Simulation summary

Formula; Space group; Case; Theory; Remark; Heat of formation [eV atom⁻¹]; measured
PtPdV₆Ge₄; Pm, no. 6; -; SCAN; doubtful: it includes the strain energy of another functional's geometry; -0.36; -
V₃WB₈; P6/mmm, no. 191; -; DFT (LDA); doubtful: it includes the strain energy of another functional's geometry; -0.64; -
ordered AlP₀.₅As₀.₅; Pca2₁, no. 29; -; DFT-PBEsol; -; -0.38; -
Y5PdTe4; I4/m; -; PET-MAD-S 1.6 (machine-learned potential); -; -1.41; -
In3Te; Pnma; -; hybrid DFT (HSE06); doubtful: it includes the strain energy of another functional's geometry; -0.13; -
Fe2IrAl3; P4/mmm; -; MACE-MPA-0 (machine-learned potential); -; -0.55; -
InGaS2; C2/m; -; BEEF-vdW; -; -0.63; -
Sr₂CdO₃; Immm, no. 71; -; DFT-PBEsol; -; -2.22; -
YCo₂Ga₂; P4/nmm, no. 129; -; MACE-MPA-0 (machine-learned potential); -; -0.41; -
BeZnTe₂; Cm, no. 8; -; DFT-PBEsol; -; -0.36; -
CoNiZnGe; F4̄3m, no. 216; -; r2SCAN+rVV10; -; -0.15; -
Ag₂Nb₃Se₆Te; Amm2, no. 38; -; BEEF-vdW; doubtful: it includes the strain energy of another functional's geometry; -0.61; -
Mg2Y2Ag3Au; I4mm; -; DFT (r2SCAN); -; -0.39; -
NiPt; P2/m, no. 10; -; DFT-PBEsol; -; -0.06; NiPt (P4/mmm): formation enthalpy = -19 kJ/mol (298 K, calorimetry)
VNbO₄; C2/c, no. 15; -; DFT (r2SCAN); -; -2.74; -
TiPdAl; P6₃/mmc, no. 194; -; DFT-PBEsol; -; -0.70; -
Sc2NbSi2; P4/mbm; -; DFT-PBEsol; -; -0.73; -
RbHS; P21/m; -; PBEsol+D3(BJ); doubtful: it includes the strain energy of another functional's geometry; -0.95; RbHS (R-3m): formation enthalpy = -62.4 kcal/mol (298 K)
HfTiIrAl₈; I4/mmm, no. 139; -; hybrid DFT (HSE06); -; -0.55; -
ScPt₃Ga₃; R3̄, no. 148; -; DFT (r2SCAN); -; -0.89; -
SrPdZnSn₂; P4/nmm, no. 129; -; DFT (r2SCAN); -; -0.60; -
CsInBiH; P3m1, no. 156; -; WC; doubtful: it includes the strain energy of another functional's geometry; -0.25; -
LiBS2; I-42d; -; DFT (r2SCAN); -; -0.94; -
Lu₂PbCl₂; R3̄m, no. 166; -; rVV10; -; -1.32; -
Au₄Ag₂Sn₃; C2/m, no. 12; -; r2SCAN+SOC; doubtful: it includes the strain energy of another functional's geometry; -0.02; -
La₇Ac; Fm3̄m, no. 225; -; DFT (r2SCAN); -; 0.01; -
Ta2Mo3S10; Cm; sheet, 1 layer; MACE-MPA-0 (machine-learned potential); doubtful: it includes the strain energy of another functional's geometry; -0.94; -
ordered Na₀.₇₅Li₀.₂₅S; C222, no. 21; -; BLYP; doubtful: it includes the strain energy of another functional's geometry; -0.91; -
CuNiAl₁₂; R3̄, no. 148; -; PET-OMat-S (machine-learned potential); -; -0.07; -
LiTlZnSe₂; C2/m, no. 12; -; r2SCAN+SOC; doubtful: it includes the strain energy of another functional's geometry; -0.85; -
CaAl₂B₂O₇; R3̄c, no. 167; -; SCAN; doubtful: it includes the strain energy of another functional's geometry; -3.16; -
Zr₃S₂Se₄; C2/m, no. 12; sheet, 1-layer slab; vdW-DF; doubtful: it includes the strain energy of another functional's geometry; -1.49; -